Simulation summary

Compound  Space group  Case  Functional  Remark  Result  lab value
Mg2GeSiSb4  I-4  -  DFT-PBEsol  -  volume per atom 30.5 Å^3/atom  -
tetragonal Sc2P  P4/nmm, #129  -  optB86b-vdW  -  electronic DOS in a window of about ±0.2 eV centered on the Fermi energy 0.751 states/eV per atom  -
orthorhombic TiNbGaAl  Pmmm, #47  (100) plane strained biaxially by +1%  DFT-r2SCAN  -  longest Al–neighbour distance in the first coordination sphere 2.890 Å; relative change in the (100) interplanar spacing -1.528 %  -
monoclinic GdTaO4  P2/c, #13  (001) plane strained biaxially by +2%  r2SCAN0  -  net magnetic moment μ 1.17 Bohr magnetons per atom  unstrained GdTaO4 (C2/c): saturation moment per atom = 1.147 μB (powder, saturating magnetisation at 2 K and 9 T)
tetragonal Lu4Ir2AgAuC2  I4/mmm, #139  [100], [001] shear strain component = +3.38%  DFT-PBEsol  without LO-TO splitting  ω_max(Γ) 1005 1/cm  -
hexagonal NaGaSi  P6_3/mmc, #194  -  B3PW91  -  computed lowest direct bandgap 1.369 eV  -
hexagonal CdSe  -  (10-10) plane strained biaxially by -2%  PET-OMat-S (machine-learned potential)  -  lowest zone-center optical phonon frequency (negative if imaginary) 33.49 1/cm  -
RuNO2F6  Cmmm  at 6 GPa  M06-2X  doubtful: differences from other cells or methods may come from unequal k-meshes, smearings or other settings  largest local magnetic moment (spin contribution) 2.391 μB  -
tetragonal YCoBN  P4/nmm, #129  -  MACE-MPA-0 (machine-learned potential)  -  bulk modulus B0 192 GPa  -
orthorhombic W3Rh5  Amm2, #38  at a pressure of 1.5 GPa  DFT-PBEsol  -  volume per atom 14.1 Å^3/atom  -
orthorhombic ordered Ga0.75Al0.25As0.5Sb0.5  Pmm2, #25  -  SCAN+rVV10  doubtful: the gap is so narrow that the bands may be inverted  harmonic average of the effective mass of holes over crystal directions 0.072 mₑ  -
trigonal LaZrPd2Sb2  P-3m1, #164  -  DFT-PBEsol  -  computed band gap Eg 0.00 eV  -
orthorhombic ZrMoNiSi3  Amm2, #38  fixed ZrHfNiSi3 cell  DFT-HSE06  without LO-TO splitting  ω_max(Γ) 361 1/cm  -
tetragonal Mo5Nb3  P4/mmm, #123  -  PET-OMAD-S (machine-learned potential)  -  enthalpy of formation -0.11 eV atom⁻¹  -
rhombohedral Li4BaP2  R-3m, #166  -  DFT-PBEsol  -  lowest zone-center optical phonon frequency (negative if imaginary) 91.16 1/cm; average high-frequency dielectric constant 8.560; n∞ (orientational average) 2.926  -
trigonal SrEuCu2As2  P-3m1, #164  -  DFT-HSE06  -  enthalpy of formation -0.96 eV atom⁻¹  -
hexagonal AgAl2B6  P6/mmm, #191  -  DFT (LDA)  doubtful: it includes the strain energy of another functional's geometry  enthalpy of formation 0.21 eV atom⁻¹  -
orthorhombic FeSeS  Pmn2_1, #31  [010], [001] shear strain component = +1.5%  PET-OMat-S (machine-learned potential)  -  strain energy per atom 1.308 meV atom⁻¹; shear stress 1.815 GPa  -
trigonal CuNi2InSb  P3m1, #156  -  MS-PBEl  -  enthalpy of formation -0.14 eV atom⁻¹  -
monoclinic Au5In  C2/m, #12  -  mBEEF  doubtful: it includes the strain energy of another functional's geometry  enthalpy of formation -0.10 eV atom⁻¹  -
ilmenite-type ZnGeO3  R-3  -1.2% biaxial strain in the (0001) plane  DFT-r2SCAN  -  volume per atom 9.7 Å^3/atom  -
rhombohedral LaBiFeAlO6  R3, #146  -  PBEsol+SOC  not the ground state  largest local magnetic moment (spin contribution) 3.956 μB; magnitude of the largest atomic orbital magnetic moment 0.019 μB  -
cubic spinel Ge3N4  -  -1% [001] uniaxial strain  evGW0@PBEsol  -  computed lowest direct bandgap 3.239 eV  -
ZrVW2  P4/mmm  -  SevenNet-l3i5 (machine-learned potential)  doubtful: it relaxed to a cell whose proportions differ from the given one's by over 8%; without LO-TO splitting  ω_max(Γ) 292 1/cm  -
monoclinic GaNbO4  C2/m, #12  -  DFT-r2SCAN  -  volume per atom 12.4 Å^3/atom  GaNbO4 (C2): volume = 12.59 Å³/atom (diffraction)
hexagonal BI3  P6_3/m, #176  at a pressure of 6 GPa  HSE06+D3  -  computed lowest direct bandgap 2.829 eV  -
triclinic CuSnF6  P-1, #2  under uniaxial strain of -4.5% in the [010] direction, other dimensions fixed  MN15  -  net magnetic moment μ 0.12 Bohr magnetons per atom  -
Lu2ZrN3  P-3m1  -  PET-OMAD-S (machine-learned potential)  -  GH 154.8 GPa; VRH-averaged elastic modulus E 374.6 GPa; elastic tensor component C11 426.5 GPa; elastic tensor component C12 115.1 GPa; elastic tensor component C13 117.1 GPa; elastic tensor component C33 385.4 GPa  -
tetragonal CuHg2BS4  I-4, #82  -  DFT-r2SCAN  -  volume per atom 19.2 Å^3/atom  -
monoclinic K2GaYO4  P2/m, #10  -  HISS+SOC  -  Debye characteristic temperature from elastic data 465.1 K  -
rhombohedral K3Au3P2  R-3m, #166  -  r2SCAN+D4  doubtful  harmonic average of the effective mass of holes over crystal directions 0.676 mₑ  -
rhombohedral CdHfO3  R-3, #148  -  N12-SX  -  computed lowest direct bandgap 4.942 eV  -